First-principles data

NiCr2Se2S2 (C2/m); DFT (r2SCAN); volume per atom: 17.8 Å^3/atom
NaZn4Sb3 (P63/mmc); DFT (r2SCAN); volume per atom: 24.8 Å^3/atom; vs measured: volume 24.94 Å³/atom (295 K, diffraction)
Rb2CaHfO4 (P2/c); DFT (r2SCAN); volume per atom: 16.0 Å^3/atom
Th2PtC2 (I4/mmm); DFT-PBE; volume per atom: 18.4 Å^3/atom
Al2TeS4 (I4/m); r2SCAN+rVV10; volume per atom: 23.0 Å^3/atom
Ru2RhPt4H (I4/mmm); DFT (r2SCAN); volume per atom: 13.0 Å^3/atom
LiScO2 (I41/amd); DFT (r2SCAN); volume per atom: 10.1 Å^3/atom
YbNiPH (P4/nmm); DFT (r2SCAN); volume per atom: 13.0 Å^3/atom